Computed values

Compound  Space group  Case  experiment  Method  Remark  Result
ZnMoO₄  I4₁/a  -  -  r²SCAN  doubtful  unit cell dimension a 4.805 angstrom; unit-cell parameter c 11.65 angstrom; mean nearest-neighbor separation 1.832 angstrom
La3Cu2Sn4  C2/m  +2% biaxial strain in the (100) plane  -  r²SCAN  -  unit cell dimension a 11.77 angstrom; unit-cell parameter b 4.668 angstrom; unit-cell parameter c 9.185 angstrom; ρ 6.861 g/cm³; mean nearest-neighbor separation 2.806 angstrom; d_min(La–first shell) 3.253 angstrom
Cu₂CrGeSe₄  I4̄2m  (001) plane strained biaxially by -3%  -  GGA-PBEsol  -  unit cell dimension a 5.480 angstrom; unit-cell parameter c 11.39 angstrom; ρ 5.511 g/cm³; mean nearest-neighbor separation 2.387 angstrom; d_min(Se–first shell) 2.368 angstrom; maximum first-shell Se–neighbour separation r_max 2.480 angstrom
YHfN₂  R3̄m  -  -  GGA-PBEsol  -  unit cell dimension a 3.270 angstrom; unit-cell parameter c 16.29 angstrom; ρ 9.756 g/cm³; mean nearest-neighbor separation 2.289 angstrom
NaAuTe  P6₃/mmc  -  a = 4.567, c = 8.483 Å (diffraction)  GGA-PBEsol  -  unit cell dimension a 4.651 angstrom; unit-cell parameter c 8.387 angstrom; ρ 7.346 g/cm³; mean nearest-neighbor separation 2.926 angstrom
In₃GaTe₃Se  Cm  -0.75% strain applied along the [010] axis  -  r²SCAN  -  unit cell dimension a 14.31 angstrom; unit-cell parameter b 4.273 angstrom; unit-cell parameter c 7.435 angstrom; ρ 6.514 g/cm³; mean nearest-neighbor separation 2.955 angstrom; d_min(Se–first shell) 2.888 angstrom
Cd₃SbBr₃  Pm3̄m  (111) plane strained biaxially by -3.6%  -  r²SCAN  -  unit cell dimension a 5.783 angstrom; ρ 6.022 g/cm³; mean nearest-neighbor separation 2.892 angstrom; d_min(Cd–first shell) 2.892 angstrom; maximum first-shell Cd–neighbour separation r_max 2.892 angstrom; strain component in the direction normal to (111) 3.906 %
La₂Ni₄CuSi₃  P4̄m2  -  -  r²SCAN  -  unit cell dimension a 4.116 angstrom; unit-cell parameter c 9.489 angstrom; ρ 6.821 g/cm³; mean nearest-neighbor separation 2.520 angstrom
ZnSiSbAs  I2₁2₁2₁  -  -  GGA-PBEsol  -  unit cell dimension a 5.790 angstrom; unit-cell parameter b 5.841 angstrom; unit-cell parameter c 11.44 angstrom; ρ 4.979 g/cm³; mean nearest-neighbor separation 2.463 angstrom
ZrTi3Se8  R-3m  -  -  r²SCAN+rVV10  -  unit cell dimension a 7.226 angstrom; unit-cell parameter c 18.90 angstrom; ρ 5.052 g/cm³; mean nearest-neighbor separation 2.575 angstrom
CdSn₂Se₃  I4/mmm  -  -  r²SCAN  -  unit cell dimension a 4.215 angstrom; unit-cell parameter c 17.62 angstrom; ρ 6.224 g/cm³; mean nearest-neighbor separation 2.817 angstrom
CrRuP  Pnma  at a pressure of 5 GPa  -  r²SCAN  -  unit cell dimension a 6.105 angstrom; unit-cell parameter b 3.743 angstrom; unit-cell parameter c 6.850 angstrom; ρ 7.810 g/cm³; mean nearest-neighbor separation 2.354 angstrom; d_min(P–first shell) 2.272 angstrom
La₂Co₄SiGeN₂  Amm2  FM state  -  GGA-PBEsol  -  unit cell dimension a 6.779 angstrom; unit-cell parameter b 3.778 angstrom; unit-cell parameter c 10.78 angstrom; ρ 7.723 g/cm³; mean nearest-neighbor separation 2.071 angstrom
spinel MgTi₂O₄  -  -  a = 8.474 Å (spinel, powder), density = 4.05 g/cm³ (spinel, pycnometry)  r²SCAN  -  unit cell dimension a 8.491 angstrom; ρ 3.994 g/cm³; mean nearest-neighbor separation 1.984 angstrom
Ta₂SnO₆  C2/c  -  -  HSE  -  unit cell dimension a 17.27 angstrom; unit-cell parameter b 4.866 angstrom; unit-cell parameter c 5.566 angstrom; ρ 8.188 g/cm³; mean nearest-neighbor separation 1.929 angstrom; ∠(a, c) of the conventional cell 91.59 degrees
V₉Nb₂  C2/m  at a pressure of 6 GPa  -  r²SCAN  -  unit cell dimension a 14.21 angstrom; unit-cell parameter b 4.231 angstrom; unit-cell parameter c 5.036 angstrom; ρ 7.067 g/cm³; mean nearest-neighbor separation 2.563 angstrom; d_min(Nb–first shell) 2.626 angstrom
Cu₃Ni₃Sn₂  Pm  (010) plane strained biaxially by +2.4%  -  r²SCAN  -  unit cell dimension a 4.795 angstrom; unit-cell parameter b 4.191 angstrom; unit-cell parameter c 5.393 angstrom; ρ 9.257 g/cm³; mean nearest-neighbor separation 2.580 angstrom; d_min(Cu–first shell) 2.542 angstrom
β-PbO₂  P4₂/mnm  (001) plane strained biaxially by +1%  unstrained PbO2 (P42/mnm): density = 9.4 g/cm³ (298 K); unstrained PbO2 (tP6, P42/mnm): a = 4.96 Å  r²SCAN  -  unit cell dimension a 5.043 angstrom; unit-cell parameter c 3.384 angstrom; ρ 9.230 g/cm³; mean nearest-neighbor separation 2.179 angstrom; d_min(Pb–first shell) 2.179 angstrom; maximum first-shell Pb–neighbour separation r_max 2.193 angstrom
Ca₃PBrCl₂  P4/mmm  -  -  HSE  -  unit cell dimension a 5.810 angstrom; unit-cell parameter c 5.676 angstrom; ρ 2.618 g/cm³; mean nearest-neighbor separation 2.848 angstrom
Li4OBr2  I4/mmm  -1% biaxial strain in the (110) plane  -  HSE  -  unit cell dimension a 3.893 angstrom; unit-cell parameter c 13.66 angstrom; ρ 3.267 g/cm³; mean nearest-neighbor separation 2.144 angstrom; d_min(Li–first shell) 1.880 angstrom; maximum first-shell Li–neighbour separation r_max 1.946 angstrom
hexagonal diamond Si  P63/mmc  -1.2% biaxial strain in the (11-20) plane  unstrained Si (α): density = 2.33 g/cm³ (298 K); unstrained Si (δ-Si, α-La type, P63/mmc): a = 3.8, c = 6.28 Å (decompressed from β-Si)  r²SCAN  -  unit cell dimension a 3.803 angstrom; unit-cell parameter c 6.266 angstrom; ρ 2.356 g/cm³; mean nearest-neighbor separation 2.333 angstrom; d_min(Si–first shell) 2.333 angstrom; maximum first-shell Si–neighbour separation r_max 2.349 angstrom
W2S3Se  Cm  +2.4% biaxial strain in the (100) plane  -  r²SCAN+D3(BJ)  -  unit cell dimension a 12.58 angstrom; unit-cell parameter b 3.280 angstrom; unit-cell parameter c 5.676 angstrom; ρ 7.787 g/cm³; mean nearest-neighbor separation 2.440 angstrom; d_min(W–first shell) 2.414 angstrom
SrCaPt6Ga4  P6/mmm  -  -  r²SCAN  -  unit cell dimension a 5.632 angstrom; unit-cell parameter c 7.894 angstrom; ρ 12.08 g/cm³; mean nearest-neighbor separation 2.669 angstrom
LaSiO  R3̄m  -  -  GGA-PBEsol  -  unit cell dimension a 3.938 angstrom; unit-cell parameter c 26.32 angstrom; ρ 5.157 g/cm³; mean nearest-neighbor separation 2.393 angstrom
PdNb₂Se₆  C2/m  -  -  r²SCAN+D3(BJ)  -  unit cell dimension a 13.36 angstrom; unit-cell parameter b 3.538 angstrom; unit-cell parameter c 8.615 angstrom; ρ 6.478 g/cm³; mean nearest-neighbor separation 2.546 angstrom; ∠(a, c) of the conventional cell 105.3 degrees
Zn₂LaAuTe₄  P2/m  at a pressure of 1 GPa  -  r²SCAN  doubtful: the cell's symmetry or starting geometry may have kept it from a lower structure  unit cell dimension a 7.105 angstrom; unit-cell parameter b 4.345 angstrom; unit-cell parameter c 7.391 angstrom; ρ 7.442 g/cm³; mean nearest-neighbor separation 2.754 angstrom; d_min(Zn–first shell) 2.611 angstrom
ordered ScSe₀.₂S₀.₈  Immm  -  -  r²SCAN  -  unit cell dimension a 3.719 angstrom; unit-cell parameter b 5.266 angstrom; unit-cell parameter c 18.59 angstrom; ρ 3.940 g/cm³; mean nearest-neighbor separation 2.598 angstrom; d_min(S–first shell) 2.568 angstrom
Y₅NiSe₄  I4/m  (001) plane strained biaxially by +0.8%  -  r²SCAN  -  unit cell dimension a 9.150 angstrom; unit-cell parameter c 5.777 angstrom; ρ 5.625 g/cm³; mean nearest-neighbor separation 2.777 angstrom; d_min(Y–first shell) 2.666 angstrom; maximum first-shell Y–neighbour separation r_max 3.039 angstrom
Au4AgSn  C2/m  -  -  r²SCAN  -  unit cell dimension a 5.084 angstrom; unit-cell parameter b 8.914 angstrom; unit-cell parameter c 5.074 angstrom; ρ 15.24 g/cm³; mean nearest-neighbor separation 2.933 angstrom; ∠(a, c) of the conventional cell 105.9 degrees
AlB2-type CrB2  P6/mmm  +0.5% uniaxial strain along [0001]  unstrained CrB2 (P6/mmm): density = 5.1 g/cm³; unstrained CrB2 (θ, AlB2 type, P6/mmm): a = 2.969, c = 3.066 Å  GGA-PBEsol  -  unit cell dimension a 2.985 angstrom; unit-cell parameter c 2.899 angstrom; ρ 5.465 g/cm³; mean nearest-neighbor separation 1.899 angstrom; d_min(B–first shell) 1.723 angstrom; maximum first-shell B–neighbour separation r_max 1.723 angstrom
Mn₈Co₁₀NiPd  I4/mmm  -  -  GGA-PBEsol  -  unit cell dimension a 3.952 angstrom; unit-cell parameter c 28.56 angstrom; ρ 8.887 g/cm³; mean nearest-neighbor separation 2.415 angstrom; d_min(Co–first shell) 2.369 angstrom; maximum first-shell Co–neighbour separation r_max 2.817 angstrom
RuCo3Ni3  R3m  +1.5% biaxial strain in the (0001) plane  -  r²SCAN  -  unit cell dimension a 2.565 angstrom; unit-cell parameter c 42.46 angstrom; ρ 9.348 g/cm³; mean nearest-neighbor separation 2.480 angstrom; d_min(Ni–first shell) 2.463 angstrom; maximum first-shell Ni–neighbour separation r_max 2.565 angstrom